PET-MAD gives YNiGe₂(131) (Cmcm) an E_ads(H₂, molecular) (MLIP energies and geometries) of -0.56 eV.
DFT (r2SCAN) predicts that Tm6Ni3Zn2 (I4/mmm) has a G-modulus of 39 GPa and a modulus of elasticity in tension of 99 GPa.
hybrid DFT (HSE06) predicts that CuGaTeSe (I212121) has a calculated bandgap energy of 1.23 eV. Experimentally, CuGaTeSe (I-42d) has a band gap of 1.4 eV (film, optical transmittance and reflectance).
r2SCAN+rVV10 predicts that LaZrN₂ (R3̄m) has a crystallographic density Dx of 7.38 g/cc, an energy relative to competing phases of -26 meV per atom, an atomization energy per atom of 6.79 eV atom⁻¹ and a density of states at the Fermi energy of 0.27 per eV per atom.
DFT (r2SCAN) predicts that Sb₂SiO₅(010) (P2₁) (remark: perhaps lowered by a distortion) has a surface energy σ of 0.14 J m-2.
DFT (r2SCAN) predicts that Ge₂TeSe(0001) (R3m) has a surface energy σ of 0.04 J m-2.
hybrid DFT (HSE06) gives GeSi₄P₅ (P4₂/m) a calculated minimum vertical gap between the valence and conduction bands of 1.45 eV.
DFT (r2SCAN) predicts that Pd₂Cu(105) (I4/mmm) has a surface energy σ of 1.71 J m-2.
r2SCAN+rVV10 predicts that monoclinic thallium monosulfide (C2/c) has a bulk elastic modulus of 26 GPa. In experiments on TlS (TlSe type (TlS I), I4/mcm), the bulk modulus is 29 GPa (polycrystal, 298 K, high-pressure X-ray diffraction).
DFT (r2SCAN) gives V₄Si₄As₃Te (P4mm) a magnetic moment per atom of 0.00 Bohr magnetons per atom.
r2SCAN+rVV10 predicts that KBaInP₂ (Pbcm) has a bulk elastic modulus of 34 GPa.
r2SCAN+rVV10 predicts that Sr₁₁Sb₄Te₅ (Cc) has a crystallographic density Dx of 4.77 g/cc, an energy relative to competing phases of 40 meV per atom and an atomization energy per atom of 3.86 eV atom⁻¹.
DFT (r2SCAN) gives NiCu₂In₅Sn(0001) (P3m1) (slab: large) a r²SCAN ΔE_ads(H) of 0.04 eV, a DFT-r2SCAN CO adsorption energy of -0.56 eV and a r2SCAN adsorption energy of H relative to that of CO of 0.59 eV.
DFT (r2SCAN) gives GeSeS (Pmmn) a magnetic moment per atom of 0.00 Bohr magnetons per atom.
DFT (r2SCAN) predicts that MgZr₂Nb₂Al₅ (R3̄m) has a G-modulus of 87 GPa and a modulus of elasticity in tension of 211 GPa.
DFT (r2SCAN) gives BiInSn₆Te₈ (Fm3̄m) a magnetic moment per atom of 0.00 Bohr magnetons per atom.
DFT (r2SCAN) gives RbSc2Hf4B10O2 (P-6m2) a volume per atom of 10.9 Å³ per atom.
DFT (r2SCAN) gives K₅Mn₂O₈(O₂)₂ (P1̄) a crystallographic density Dx of 2.67 g/cc, an energy relative to competing phases of 19 meV per atom and an atomization energy per atom of 3.83 eV atom⁻¹.
hybrid DFT (HSE06) predicts that Rh₂GaAs (P2₁) has a calculated bandgap energy of 0.00 eV.
DFT (r2SCAN) predicts that Ta₄GaC₃ (P6₃/mmc) has a heat of formation of -0.66 eV atom⁻¹.
r2SCAN+U+rVV10 predicts that Fe₄Ge(BO₃)₄(SO₄)₂ (P3̄) has a bulk elastic modulus of 82 GPa.
DFT (r2SCAN) predicts that CsTh₂Sb₃ (P3̄m1) has a bulk elastic modulus of 38 GPa.
DFT (PBEsol) predicts that Nb₄CN₂(100) (I4/mmm) has a surface energy σ of 1.86 J m-2.
DFT (r2SCAN) gives the (010) surface of BeGeAs2 (Pca21) an E_vac − E_VBM of 5.33 eV.